{"formula": "NaSrAs", "sg": "F-43m", "xc": "optB88-vdW", "atomic volume [Å³/atom]": 30.9, "measured": "NaSrAs (P-62m): volume 27.04 Å³/atom (diffraction)"}
{"formula": "CuCd2GaTe4", "sg": "I-42m", "xc": "r²SCAN+D3(BJ)-ATM", "atomic volume [Å³/atom]": 30.7}